| Compound | Symmetry | Case | Method | Remark | Result | expt. |
|---|---|---|---|---|---|---|
| Pb2BiNbO6 | Amm2 | +2% uniaxial strain along [001] | CHGNet 0.3.0 (machine-learned potential) | - | atomic volume 18.7 A^3/atom | - |
| LaAgO$_{2}$ | R-3m, No. 166 | - | DFT (PBEsol) | - | mass per unit volume 6.096 g cm⁻³; average nearest-neighbor distance ⟨d$_{NN}$⟩ 2.117 Å; a 3.803 Å; cell parameter along the c axis 18.19 Å; mean Ag-site bond distance (CN = 2) 2.016 Å | - |
| ilmenite sodium bismuthate(V) | R-3, No. 148 | - | LAK | doubtful: it includes the strain energy of another functional's geometry | energy per atom referenced to the R-3c structure -46.40 meV/atom | - |
| CSi$_{2}$O$_{6}$ | C222, No. 21 | - | SevenNet-l3i5 (machine-learned potential) | - | lowest ω$_{opt}$(Γ) (< 0 if imaginary) -132.8 1/cm | - |
| Pb$_{2}$SSe | P4/mmm, No. 123 | - | DFT (r2SCAN) | - | energy per atom referenced to the R-3m structure 11.48 meV/atom | - |
| In$_{2}$GaAlS$_{6}$ | P-6m2, No. 187 | at 1.5 GPa | HSE06@PBE | - | calculated E$_{g}$^dir 1.176 eV | - |
| HgCdS$_{2}$ | P3m1, No. 156 | - | DFT (PBEsol) | - | elastic tensor component C$_{33}$ 93.69 GPa; elastic tensor component C$_{44}$ 13.90 GPa | - |
| PtPb$_{4}$ | Ccce, No. 68 | - | EAM (force field) | doubtful: it relaxed to a cell whose proportions differ from the given one's by over 8% | atomic volume 29.2 A^3/atom | PtPb4 (P4/nbm): volume 26.55 Å³/atom (diffraction) |
| HfSSe | - | freestanding sheet | hybrid DFT (HSE06) | doubtful | electron affinity 4.81 eV | - |
| In$_{2}$AlP$_{2}$As | P3m1, No. 156 | - | DFT (PBEsol) | - | hole effective mass (harmonic mean over directions) 0.137 m_e; Voigt–Reuss–Hill shear modulus 33.24 GPa; Young's modulus (Voigt–Reuss–Hill average) 85.74 GPa; elastic tensor component C$_{11}$ 118.6 GPa; elastic tensor component C$_{12}$ 45.37 GPa | - |
| 2H-silicon carbide | - | started as wurtzite | PBE+D3(BJ) | - | relative energy E$_{rel}$ vs. the P63mc (form 1) polymorph 3.89 meV/atom | - |
| NaLiTe | P4/nmm, No. 129 | - | DFT (PBE) | - | formation energy per atom -1.00 eV/atom | - |
| SrFeSnBi | I4/mmm | - | DFT (PBEsol) | - | atomic volume 26.4 A^3/atom | - |
| Ca$_{2}$In$_{2}$O$_{5}$ | Pmm2, No. 25 | - | SevenNet-l3i5 (machine-learned potential) | - | atomic volume 16.1 A^3/atom | - |
| Ga$_{4}$AlAs$_{5}$ | I-4, No. 82 | - | PET-MAD-S 1.6 (machine-learned potential) | - | atomic volume 22.8 A^3/atom | - |
| hexagonal titanium diboride | - | - | DFT (PBEsol) | - | mean density of states in a window of roughly ±0.2 eV centred on E$_{F}$ 0.131 states/eV per atom | - |